rhombohedral Y2CS in R-3m, Si incorporated on the C sublattice (Si_{C}), 1 in 7
functional: MS-PBEl
remark: doubtful: it includes the strain energy of another functional's geometry
substitution energy: 0.70 eV

Mg2Ir3Zn6 in C2/m, (100) surface, 8.6 Å film
functional: PET-OMAD-S (machine-learned potential)
specific surface energy: 1.56 J m⁻²

monoclinic Ti3C2O in C2/m, vanadium incorporated on the Ti sublattice (site 1 of 2), 1 in 18
functional: r2SCAN+SOC
remark: doubtful: it includes the strain energy of another functional's geometry
substitution energy: 1.20 eV

monoclinic Ta2RuSi2 in C2/m
functional: DFT (PBEsol)
mean atomic volume: 14.8 Å³/atom

tetragonal BaPt2P2 in I4/mmm, neutral Ba vacancy (V_{Ba}), 25-atom cell
functional: r2SCAN meta-GGA
average outward movement of the atoms coordinating the defect site: -0.044 Å
largest atomic shift in the host crystal: 0.223 Å

Cs3CoH6 in Fm-3m, (110) surface, 9.3 Å film
functional: HSE06 hybrid DFT
computed direct gap Eg,dir: 2.624 eV

monoclinic Ru4Bi7Pb in Cm
functional: HISS
mean atomic volume: 23.3 Å³/atom

orthorhombic Nb6Mo5Ti in Immm
functional: rMS-RPBEl
density of states within about 0.4 eV of the Fermi energy: 0.895 states/eV per atom

La4GeAs2 in I-42d, Pb substituting for Ge, 1 in 4
functional: DFT-LDA
remark: doubtful: it includes the strain energy of another functional's geometry
substitution energy: 0.53 eV

tetragonal B2AsP in P-4m2
functional: GW (G0W0 from HSE06)
computed band gap: 2.10 eV

HfSiO4 in I41/amd, Ru substituting for Hf, 1 in 8
functional: r2SCAN+rVV10
substitution energy: 11.03 eV

cubic perovskite BaMoO3 in Pm-3m, Cr substituting for Mo, 1 in 8
functional: PBEsol+DMFT
largest long-lived d-shell local moment in the paramagnetic state: 2.834 Bohr magnetons
highest instantaneous on-site magnetic moment of the d electrons: 2.992 Bohr magnetons

monoclinic Al2V2O7 in C2/c
functional: PBEsol+DMFT
largest long-lived d-shell local moment in the paramagnetic state: 0.826 Bohr magnetons
highest instantaneous on-site magnetic moment of the d electrons: 1.600 Bohr magnetons
m*/m_band: 3.013

tetragonal MgY2Te4 in I4_1/amd
functional: DFT (PBEsol)
cell parameter a: 8.781 Å
c-axis lattice parameter: 12.39 Å

(10-10)-oriented hexagonal MgYAl surface in P6_3/mmc, 8.7 Å film
functional: r2SCAN meta-GGA
specific surface energy: 1.48 J m⁻²

K2FeGeTe4 in I-42m, Ag substituting for Fe, 1 in 4
functional: DFT (PBEsol)
total magnetization of the cell: 13 Bohr magnetons
highest spin magnetic moment among all atomic sites: 3.339 Bohr magnetons

(0 1 0)-oriented orthorhombic TiRh6Al5 surface in Cmmm, 19.0 Å film
functional: r2SCAN meta-GGA
electron work function: 4.97 eV

scheelite-type ScVO4 in I41/a
functional: PET-OMat-S (machine-learned potential)
mean atomic volume: 10.8 Å³/atom
measured: ScVO4 (I41/amd): volume = 11.72 Å³/atom (diffraction)

orthorhombic BiTaO4 in Pnc2, Sn incorporated on the Bi sublattice (Sn_{Bi}), 1 in 4
functional: MACE-MPA-0 (machine-learned potential)
substitution energy: 0.10 eV

KIrS2, (11-20)-oriented film, about 11 Å thick (on the ordered crystal's own axes), with Cs for the outermost K
functional: DFT-LDA
ionization potential: 2.95 eV

(1 1 0)-oriented tetragonal Pb4SnS5 surface in I4/m, 19.7 Å film
functional: DFT-LDA
remark: doubtful: it includes the strain energy of another functional's geometry
specific surface energy: 0.46 J m⁻²

Sc2VPt9 in P4/mmm, neutral Pt-on-Sc antisite, 24-atom cell
functional: DFT (PBEsol)
density of states within about 0.4 eV of the Fermi energy: 0.829 states/eV per atom
spin polarization near the Fermi level: 5.86 %

(11-20)-oriented rhombohedral RuTlF6 surface in R-3m, 11.6 Å film
functional: HSE06 hybrid DFT
ionization potential: 9.43 eV

MnFe2Pt2Ni in P4/mmm, Ag substituting for Fe (site 3 of 3), 1 in 16
functional: MACE-MPA-0 (machine-learned potential)
remark: not the ground state
substitution energy: 0.77 eV